Simulation summary

Compound & Symmetry & System & Method & Remark & Result & measured \\
\hline
tetragonal ZrV$_{3}$Ru$_{4}$ & P4/mmm & - & HSE06 & doubtful & V/N 14.4 Å3/atom & - \\
orthorhombic CsHO & Cmc2$_{1}$ & (001) plane strained biaxially by +3% & LDA & without LO-TO splitting & highest Γ-point phonon frequency 2902 1/cm & - \\
cubic MnFeNiGa & F-43m & external pressure of 5 GPa & HSE06 & doubtful: the run may have ended in a false, metastable or unconverged electronic or spin state & magnetization M 1.74 μB/atom & MnFeNiGa (F-43m) at ambient pressure: saturation moment per atom = 0.8625 μB (5 K, SQUID magnetometry) \\
hexagonal Ru$_{3}$Zn & P-6m2 & (10-10) plane strained biaxially by +1% & r²SCAN & - & electronic density of states near the Fermi level (within about 0.2 eV) 0.567 states/eV per atom; average v$_{F}$ 5.155 10⁵ m/s; energy difference ΔE with respect to the unstrained lattice 4.330 meV/atom; average in-plane stress (σ$_{xx}$ + σ$_{yy}$)/2 (tensile > 0) 4.970 GPa & - \\
AgInSn2 & P4/mmm & - & TM & - & electronic density of states near the Fermi level (within about 0.2 eV) 0.404 states/eV per atom; average v$_{F}$ 9.629 10⁵ m/s & - \\
triclinic Lu$_{5}$InWO$_{12}$ & P1 & - & PET-OMAD-S (machine-learned potential) & - & B$_{0}$ 120 GPa & - \\
bct Si & I4/mmm & at 4 GPa & TASK & - & calculated direct band gap 0.763 eV & Si (Fd-3m) at ambient pressure: smallest direct gap = 3.5 eV (single crystal, approximate) \\
gamma′-TiCo$_{3}$ & - & (111) plane strained biaxially by -3.6% & PBEsol & - & magnetization M 0.07 μB/atom & - \\
tetragonal CdGaSn$_{2}$ & P4/mmm & lattice parameters set to InGaSn$_{2}$ values & LDA & doubtful: it relaxed to a cell whose proportions differ from the given one's by over 8% & electronic density of states near the Fermi level (within about 0.2 eV) 0.454 states/eV per atom; average v$_{F}$ 10.66 10⁵ m/s & - \\
Hf3NbS8 & P-3m1 & - & rVV10 & - & softest optical mode frequency at q = 0 (negative if unstable) 60.75 1/cm & - \\
tetragonal Nb$_{2}$WZn & P4/mmm & - & PBEsol & - & electronic density of states near the Fermi level (within about 0.2 eV) 0.431 states/eV per atom; average v$_{F}$ 3.981 10⁵ m/s; Voigt–Reuss–Hill shear modulus 84.65 GPa; aggregate Young's modulus Y (VRH) 222.1 GPa; elastic stiffness constant C$_{11}$ 319.0 GPa; elastic stiffness constant C$_{12}$ 156.0 GPa & - \\
monoclinic Ca$_{2}$La$_{4}$CoNi$_{3}$ & Cm & (001) plane strained biaxially by -2% & HSE12s & - & V/N 26.4 Å3/atom & - \\
rhombohedral HgZn$_{2}$In$_{2}$O$_{6}$ & R3m & - & MACE-MPA-0 (machine-learned potential) & - & V/N 14.2 Å3/atom & - \\
monoclinic BaBi$_{2}$O$_{4}$ & C2/m & (100) plane strained biaxially by -1.2% & r2SCAN+D3(BJ) & - & maximum first-shell Ba–neighbour separation r$_{max}$ 2.942 angstrom; lattice strain Δd/d$_{0}$ of the (100) planes 0.715 % & - \\
rhombohedral Sr$_{2}$Al$_{3}$Zn & R-3m & - & PBEsol & - & elastic stiffness constant C$_{33}$ 104.0 GPa; elastic stiffness constant C$_{44}$ 35.38 GPa; polarization-averaged intraband plasma energy 5.348 eV; ω$_{p}$ (basal plane) 5.507 eV; ħω_p,c 5.013 eV; ρ × λ (directional average) 12.12 10⁻¹⁶ Ω m² & - \\
orthorhombic NbMo$_{5}$PtCu & Pmm2 & - & PBEsol & without LO-TO splitting & highest Γ-point phonon frequency 305 1/cm & - \\
trigonal Nb$_{3}$V$_{3}$C$_{2}$N$_{4}$ & P3m1 & - & N12 & - & enthalpy of formation -0.80 eV per atom & - \\
monoclinic InGaAlSb$_{3}$ & Cm & - & r²SCAN & - & direction-averaged hole mass m$_{h}$ (harmonic mean) 0.104 m0; Voigt–Reuss–Hill shear modulus 29.29 GPa; aggregate Young's modulus Y (VRH) 73.71 GPa; Poisson's ratio (Hill) 0.258; theoretical Vickers hardness (H$_{v}$, empirical model) 4.423 GPa & - \\
orthorhombic GeS$_{2}$ & Fdd2 & uniaxial ε_[010] = +1.6%, ε$_{⊥}$ = 0 & r²SCAN & - & softest optical mode frequency at q = 0 (negative if unstable) 35.69 1/cm & - \\
RbSrIrH6 & F-43m & - & PBEsol & - & softest optical mode frequency at q = 0 (negative if unstable) 93.97 1/cm; mean high-frequency relative permittivity 3.622; n$_{∞}$ (orientational average) 1.903; birefringence n$_{∥}$ − n$_{⊥}$ relative to the optic axis 0.000 & - \\
tetragonal MnAl$_{2}$ & P4/mmm & - & PBEsol & - & electronic density of states near the Fermi level (within about 0.2 eV) 0.555 states/eV per atom; average v$_{F}$ 3.776 10⁵ m/s; spin polarization near the Fermi level -3.44 %; largest local spin magnetic moment μ$_{spin}$ 1.378 Bohr magnetons & - \\
pyrite-type SiO2 & Pa-3 & - & PBE0 & - & V/N 7.2 Å3/atom & SiO2 (P3121): volume = 12.58 Å³/atom (diffraction) \\
trirutile MgBi$_{2}$O$_{6}$ & - & (001) plane strained biaxially by +1% & r²SCAN & doubtful: the gap is so narrow that the bands may be crossed or inverted & calculated direct band gap 0.076 eV & unstrained MgBi2O6 (P42/mnm): band gap = 1.8 eV (powder, optical band gap) \\
trigonal BaLa$_{2}$Se$_{3}$ & P-3m1 & strained +3.6% in shear between [11-20] and [0001] & revTPSS & - & electronic density of states near the Fermi level (within about 0.2 eV) 0.460 states/eV per atom & - \\
orthorhombic WMo$_{2}$CoRu & Fmm2 & - & PBEsol & - & V/N 14.1 Å3/atom & - \\
tetragonal Y$_{2}$Zr$_{2}$ZnCd$_{3}$ & I4mm & - & PET-MAD-S 1.6 (machine-learned potential) & - & B$_{0}$ 72 GPa & - \\
RbPbTlBr6 & P312 & +1.5% biaxial strain in the (11-20) plane & r²SCAN & - & lattice parameter a 7.631 angstrom; unit-cell edge length c 7.436 angstrom; ρ$_{calc}$ 4.397 g/cm3; mean nearest-neighbour distance 2.886 angstrom; minimum first-shell coordination distance d$_{min}$ of Tl 2.774 angstrom; maximum first-shell Tl–neighbour separation r$_{max}$ 2.788 angstrom & - \\
orthorhombic YNiB$_{2}$ & Amm2 & uniaxially strained by +1.5% along [100] & r2SCAN+rVV10 & - & electronic density of states near the Fermi level (within about 0.2 eV) 0.561 states/eV per atom; average v$_{F}$ 2.837 10⁵ m/s; energy difference ΔE with respect to the unstrained lattice 1.676 meV/atom; uniaxial stress σ (positive in tension) 2.528 GPa & - \\
orthorhombic RbHS & Cmcm & (001) plane strained biaxially by -1% & PBEsol & without LO-TO splitting & highest Γ-point phonon frequency 2530 1/cm & - \\
cubic NbCoSi & F-43m & - & PET-OMat-S (machine-learned potential) & - & V/N 15.0 Å3/atom & - \\
cubic PtAlGe & F-43m & - & PBEsol & without LO-TO splitting & highest Γ-point phonon frequency 258 1/cm & - \\
trigonal HfZr$_{2}$Se$_{3}$Te$_{3}$ & P3m1 & external pressure of 1.5 GPa & r2SCAN+D3(BJ) & without LO-TO splitting & highest Γ-point phonon frequency 252 1/cm & - \\